Computed values

Task: estimate the DFT (PBE) result for TiWO4 (Pmn21, no. 31).
Answer: unit-cell edge length a 2.865 Å, b-axis lattice constant 9.613 Å, lattice parameter c 4.812 Å, ρ_calc 7.410 g/cm3 and mean nearest-neighbor separation 1.951 Å

Q: What does DFT (r2SCAN) give for IrPd5GeSi2 (Amm2, no. 38) (-1.5% isotropic strain within the (010) plane)?
A: The unit-cell edge length a is 3.661 Å, the b-axis lattice constant is 11.10 Å, the lattice parameter c is 6.437 Å, the ρ_calc is 10.84 g/cm3, the mean nearest-neighbor separation is 2.440 Å and the shortest Si–neighbor distance in the first coordination shell is 2.324 Å.

Q: What does DFT (PBEsol) give for ZnCdMg2O4 (P4/mmm, no. 123) (3 GPa)?
A: The unit-cell edge length a is 4.376 Å, the lattice parameter c is 4.376 Å, the ρ_calc is 5.755 g/cm3, the mean nearest-neighbor separation is 2.188 Å, the shortest Mg–neighbor distance in the first coordination shell is 2.188 Å and the longest Mg–neighbour distance in the first coordination sphere is 2.188 Å.

Q: What does DFT (PBE) give for Ag2CoAl (Fm-3m)?
A: The unit-cell edge length a is 6.237 Å, the ρ_calc is 8.256 g/cm3 and the mean nearest-neighbor separation is 2.701 Å.

Measurements on unstrained InN (hexagonal, P63mc) find a density of 6.89 g/cm³. Measurements on unstrained InN (wurtzite, P63mc) find a = 3.544 Å (300 K).
Task: estimate the DFT (PBE) result for wurtzite indium mononitride (uniaxial [0001] strain of +1.5%).
Answer: unit-cell edge length a 3.569 Å, lattice parameter c 5.878 Å, ρ_calc 6.597 g/cm3, mean nearest-neighbor separation 2.188 Å, shortest In–neighbor distance in the first coordination shell 2.188 Å and longest In–neighbour distance in the first coordination sphere 2.205 Å

Q: What does DFT (r2SCAN) give for WVSi4 (Cmmm, no. 65) (uniaxial [100] strain of +1%)?
A: The unit-cell edge length a is 4.534 Å, the b-axis lattice constant is 7.766 Å, the lattice parameter c is 4.481 Å, the ρ_calc is 7.307 g/cm3, the mean nearest-neighbor separation is 2.565 Å and the shortest V–neighbor distance in the first coordination shell is 2.573 Å.

Task: estimate the DFT (PBE) result for NiLuP (P63/mmc, no. 194).
Answer: unit-cell edge length a 3.860 Å and lattice parameter c 14.91 Å

Task: estimate the DFT (PBE) result for LaScSi2O7 (C2) (-1% biaxial strain in the (001) plane).
Answer: unit-cell edge length a 6.902 Å, b-axis lattice constant 8.805 Å, lattice parameter c 4.768 Å, ρ_calc 4.099 g/cm3, mean nearest-neighbor separation 1.745 Å and shortest Sc–neighbor distance in the first coordination shell 2.079 Å

Task: estimate the DFT (PBEsol) result for La3Ti2N3O4 (I-4m2) (-0.5% uniaxial strain along [001]).
Answer: unit-cell edge length a 3.910 Å, lattice parameter c 20.43 Å, ρ_calc 6.576 g/cm3, mean nearest-neighbor separation 2.128 Å, shortest N–neighbor distance in the first coordination shell 1.913 Å and longest N–neighbour distance in the first coordination sphere 1.959 Å

Q: What does DFT (PBEsol) give for BiMnS2Cl (C2/m, no. 12) (+3% isotropic strain within the (001) plane)?
A: The unit-cell edge length a is 12.62 Å, the b-axis lattice constant is 3.950 Å, the lattice parameter c is 8.983 Å, the ρ_calc is 5.393 g/cm3, the mean nearest-neighbor separation is 2.542 Å and the shortest Bi–neighbor distance in the first coordination shell is 2.619 Å.

Q: What does DFT (r2SCAN) give for Ti3Zr3Hf2Si8 (Pmm2, no. 25) (3 GPa)?
A: The unit-cell edge length a is 3.727 Å, the b-axis lattice constant is 7.496 Å, the lattice parameter c is 9.394 Å, the ρ_calc is 6.320 g/cm3, the mean nearest-neighbor separation is 2.631 Å and the shortest Hf–neighbor distance in the first coordination shell is 2.656 Å.

Task: estimate the DFT (PBE) result for Ni4Pt (R-3m, no. 166) (-2% isotropic strain within the (0001) plane).
Answer: unit-cell edge length a 2.561 Å, lattice parameter c 31.27 Å, ρ_calc 12.05 g/cm3, mean nearest-neighbor separation 2.489 Å, shortest Pt–neighbor distance in the first coordination shell 2.561 Å and longest Pt–neighbour distance in the first coordination sphere 2.681 Å

Q: What does DFT (PBEsol) give for Si2CO6 (C2, no. 5)?
A: The unit-cell edge length a is 7.562 Å, the b-axis lattice constant is 4.834 Å, the lattice parameter c is 5.084 Å, the ρ_calc is 2.935 g/cm3, the mean nearest-neighbor separation is 1.486 Å and the conventional unit cell angle β is 91.12 deg.

Q: What does DFT (PBEsol) give for TiZr2HfSi4 (Pmm2, no. 25)?
A: The unit-cell edge length a is 3.775 Å, the b-axis lattice constant is 7.544 Å, the lattice parameter c is 4.711 Å, the ρ_calc is 6.451 g/cm3 and the mean nearest-neighbor separation is 2.662 Å.

Q: What does rev-vdW-DF2 give for InGaSeTe (Cm)?
A: The unit-cell edge length a is 11.50 Å, the b-axis lattice constant is 4.127 Å, the lattice parameter c is 4.951 Å, the ρ_calc is 5.849 g/cm3, the mean nearest-neighbor separation is 2.630 Å and the conventional unit cell angle β is 109.0 deg.

As measured, TiSi2 (Fddd) has a = 4.8, b = 8.268, c = 8.552 Å (diffraction, on the paper's own axes). As measured, unstrained TiSi2 (Fddd) has a density of 4.13 g/cm³ (pycnometry).
Task: estimate the DFT (PBE) result for C54-titanium disilicide (+2% isotropic strain within the (001) plane).
Answer: unit-cell edge length a 4.902 Å, b-axis lattice constant 8.433 Å, lattice parameter c 8.517 Å, ρ_calc 3.925 g/cm3, mean nearest-neighbor separation 2.548 Å and shortest Si–neighbor distance in the first coordination shell 2.541 Å